With optB86b-vdW, we obtain for Pt2Cu [I41/amd] (remark: doubtful) a density of states within about 0.4 eV of the Fermi level of 0.425 states/eV per atom.

Calculations on In at the Zn position (8-fold site) in rhombohedral SnZn3Ca4 [R-3m] (1 in 12) with DFT (r2SCAN) yield a substitution energy of -0.88 eV.

Calculations on Na at the As position (6-fold site) in monoclinic As2Se3 [C2/m] (1 in 12) with rVV10 yield a substitution energy of -0.44 eV.

With hybrid DFT (HSE06), we obtain for Ca at the Cd position in CdGeP2 chalcopyrite (1 in 8) (remark: doubtful: it includes the strain energy of another functional's geometry) a substitution energy of -0.99 eV.

With DFT (LDA), we obtain for a free-standing 2D crystal of monoclinic Sb6S4Se2Te3 [Cm] (2 layers) (remark: doubtful: the gap is so narrow that the bands may be inverted) a mean electron mass of 0.12 electron masses.

Calculations on Cu at the Pt position in tetragonal AlGaPt2Sr [I-4m2] (1 in 10) with hybrid DFT (HSE06) yield a density of states within about 0.4 eV of the Fermi level of 0.387 states/eV per atom.

Calculations on Ru at the Mo position (site 2 of 2) in beta′-MoO3 [P2_1/c] (1 in 8) with hybrid DFT (HSE06) yield a calculated widest gap near the Fermi level of 1.705 eV, a calculated gap between filled and empty levels of 1.705 eV, a net spin moment of the cell of 2 μB and a largest spin moment on one atom of 0.838 μB. When undoped MoO3 (orthorhombic alpha-MoO3, Pnma) is measured, the band gap is 3.2 eV.

Calculations on tetragonal Cu3CoTi4 [I4mm] with EAM (force field) (remark: without LO-TO splitting) yield a top optical phonon of 283 cm⁻¹.

With DFT-PBEsol, we obtain for a (11-20)-oriented surface of rhombohedral AlRu4Ta2Ti [R-3m] (8.7 Å film) a density of states within about 0.2 eV of the Fermi level of 0.588 states/eV per atom.

Calculations on the (100) surface of NbW8 [I4/mmm] (14.3 Å film) with HSE12 (remark: doubtful: it includes the strain energy of another functional's geometry) yield a surface energy of 4.75 J/m².

With r²SCAN+D3(BJ), we obtain for a neutral As-on-Te antisite (3-fold site) in As10Te3 [R-3m] (52-atom cell, As-rich) a defect formation energy of -0.13 eV.

With HISS, we obtain for Pt at the Ag position in tetragonal SnAgY2 [P4/mmm] (25% Pt) a density of states within about 0.4 eV of the Fermi level of 0.472 states/eV per atom.

Calculations on a (111)-oriented surface of cubic Ni8N [Fm-3m] (4.1 Å film) with DFT-PBEsol yield a surface energy of 2.29 J/m².

With DFT-PBEsol, we obtain for Pt at the Pd position (next to 4 Mg and 8 Pd) in tetragonal Pd6CoMg [P4/mmm] (1 in 24) a density of states within about 0.4 eV of the Fermi level of 1.108 states/eV per atom, a spin polarisation near the Fermi level of -33.62 %, a net spin moment of the cell of 12.86 μB and a largest spin moment on one atom of 2.076 μB.

With BLYP, we obtain for a neutral Sb vacancy in trigonal InAuNi2Sb [P3m1] (45-atom cell) a density of states within about 0.4 eV of the Fermi level of 0.504 states/eV per atom.

With HSE12s, we obtain for Sn at the Pt position in 1T-PtSe2 [P-3m1] (1 in 9) a density of states within about 0.4 eV of the Fermi level of 0.042 states/eV per atom.

With DFT-PBEsol, we obtain for orthorhombic Ni5Mn2Si [Pbam] a density of states within about 0.4 eV of the Fermi level of 0.617 states/eV per atom, a spin polarisation near the Fermi level of -15.15 % and a largest spin moment on one atom of 3.285 μB.

With optB88-vdW, we obtain for Pb substituting for Cu in K2CuNiF6 [I4/mmm] (1 in 4) (remark: doubtful: it includes the strain energy of another functional's geometry) a substitution energy of -0.49 eV.

With DFT (r2SCAN), we obtain for a neutral C vacancy (next to 6 Ti) in trigonal Al2TaTi5C4 [P-3m1] (48-atom cell, from the pure elements) a defect formation energy of 2.71 eV.

Calculations on a (100)-oriented surface of orthorhombic Ba3Ge4 [Immm] (10.6 Å film) with DFT (r2SCAN) yield a work function of 2.51 eV.

With DFT (r2SCAN), we obtain for Zr at the Al position (site 2 of 2) in monoclinic Al2CaO4 [P2_1/m] (1 in 8) a net spin moment of the cell of 1 μB.

With optB86b-vdW, we obtain for monoclinic Al4In4S7I [Cm] (far pair) a density of states within about 0.4 eV of the Fermi level of 0.057 states/eV per atom.

Calculations on the (110) surface of Ag2Cu3 [P4/mmm] (7.9 Å film) with DFT (r2SCAN) (remark: doubtful) yield a density of states within about 0.2 eV of the Fermi level of 0.345 states/eV per atom.

Calculations on orthorhombic Ga2Ni2Sr [Fddd] with DFT-PBEsol yield an energy of formation of -0.41 eV per atom.

With r²SCAN+D3(BJ), we obtain for I substituting for Te (site 2 of 4) in WMoSe2Te2 [P3m1] (1 in 12) (remark: doubtful) a net spin moment of the cell of 0.250 μB and a largest spin moment on one atom of 0.042 μB.

With DFT (r2SCAN), we obtain for a neutral Br vacancy in monoclinic K4H2ClBr [P2/m] (32-atom cell) a mean outward shift of the defect site's first shell of neighbours of -0.066 Å and a largest shift of a host atom of 0.081 Å.

With r²SCAN+SOC, we obtain for the (110) surface of WMoGe4 [P4/mmm] (9.3 Å film) a density of states within about 0.2 eV of the Fermi level of 0.578 states/eV per atom.

Calculations on Heusler ZrNi2Ga [Fm-3m] with DFT (r2SCAN) yield a density of states within about 0.2 eV of the Fermi level of 0.762 states/eV per atom and a mean Fermi velocity of 3.331 10⁵ m/s.

With DFT (r2SCAN), we obtain for Fe at the In position in tetragonal InCuTe2 [I-42d] (1 in 8) a lattice constant a of 6.211 Å, a lattice constant c of 12.37 Å, a mean distance from the doped site to its 4 nearest neighbours of 2.638 Å and a change in volume per atom of -1.628 %.

Calculations on monoclinic Li3PSO3 [Cm] with DFT-PBEsol yield a mean distance from O to its nearest neighbour of 1.555 Å and a mean distance from S to its nearest neighbour of 2.038 Å.

With HISS, we obtain for In substituting for Ga (next to 2 Co and 3 Ga) in LaCoGa6 [P4/mmm] (1 in 24) a density of states within about 0.4 eV of the Fermi level of 0.246 states/eV per atom.

Calculations on hexagonal Mn2HfO3 [P-62c] with DFT (r2SCAN) yield a volume of 11.6 Å³ per atom.